| Compound | Symmetry | System | Method | Remark | Result | experiment |
|---|---|---|---|---|---|---|
| cubic MgO2 | - | -1.5% biaxial strain in the (001) plane, other dimensions held | PBEsol | - | theoretical minimum vertical band gap 4.078 eV | MgO2 (Pa-3): optical gap = 4.41 eV (nanostructure, UV-Vis absorption) |
| CsNaS2 | Imm2 | - | PBEsol | - | lowest ω_opt(Γ) (< 0 if imaginary) 82.04 cm^-1; average high-frequency dielectric constant 3.149; long-wavelength index of refraction (isotropic average) 1.774 | - |
| LaLuAg2O2 | Imma | - | PBEsol | doubtful: the cell and its end members may not have kept one structure | mixing energy relative to LaAgO and LuAgO in the P4/nmm structure 8.419 meV per atom | - |
| Cd6TiO8 | Fm-3m | - | HSE06 | - | theoretical minimum vertical band gap 1.427 eV | - |